## orthorhombic BaZnTe2O7 [Ama2]
r2SCAN results
volume per atom: 14.3 Å3/atom
experiment: volume 14.12 Å³/atom (296 K, diffraction)

## tetragonal Zr5Hg [P4/mmm]
WC results
density of electronic states g(E) within roughly 0.2 eV on either side of the Fermi level: 1.188 states/eV per atom

## orthorhombic TaV3WRu [Imm2]
r2SCAN results
density of electronic states g(E) within roughly 0.4 eV on either side of the Fermi level: 0.665 states/eV per atom
highest phonon frequency at q = 0 for the cell used in the calculation: 316.0 cm^-1
energy of mixing ΔE_mix (reference states: Ta4WRu and V4WRu, both in space group P4/mmm): 37.45 meV per atom

## tetragonal MgZn2O3 [I4/mmm], -0.8% biaxial strain in the (001) plane
LDA results
theoretical bandgap energy: 1.54 eV
experiment: MgZn2O3 (alloy, P63mc): band gap 3.99 eV (film, optical transmission)

## orthorhombic ordered In0.8Al0.2P [Imm2]
r2SCAN results
crystallographic density Dx: 4.329 g/cm3
mean nearest-neighbor separation: 2.480 Å
a: 4.110 Å
lattice constant b: 20.58 Å
lattice parameter c: 5.815 Å
mean bond length at the In site for 4-fold coordination: 2.551 Å

## trigonal Ti2Sn2PtS10 [P-3m1]
HSE06 results
me*: 0.90 m0

## rhombohedral ordered MgS0.25Te0.75 [R3m]
HSE06 results
theoretical bandgap energy: 2.66 eV

## monoclinic BaMnSO [P21/m], +2% biaxial strain in the (010) plane
PBEsol+SOC results
total magnetic moment per atom: 0.00 Bohr magnetons per atom